Computed values

monoclinic FeRbS₂ [C2/m], Br_S defect (2-fold site), substitution level 1/20 by N12-SX (remark: doubtful) -> computed largest energy gap near the Fermi level 1.718 eV, computed energy gap between occupied and unoccupied states 1.718 eV
β-GaS [P63/mmc], Rh substituting for S, 1 in 16 by HSE06 -> computed largest energy gap near the Fermi level 1.455 eV, computed energy gap between occupied and unoccupied states 0.000 eV [experiment: undoped GaS (P63/mmc): band gap = 2.5 eV]
orthorhombic HgBaSe₂ [Pmc2₁], Cd_Hg defect (3-fold site), 6.25% Cd substitution by r2SCAN+D3(BJ)-ATM -> computed largest energy gap near the Fermi level 1.203 eV, computed energy gap between occupied and unoccupied states 1.203 eV [experiment: undoped HgBaSe2 (Pmc21): band gap = 1.56 eV (optical diffuse reflectance spectroscopy)]
monoclinic V₂AgNaO₄F₄ [P2/c], Hf_V defect, substitution level 1/8 by PBE0 (remark: doubtful) -> computed largest energy gap near the Fermi level 2.100 eV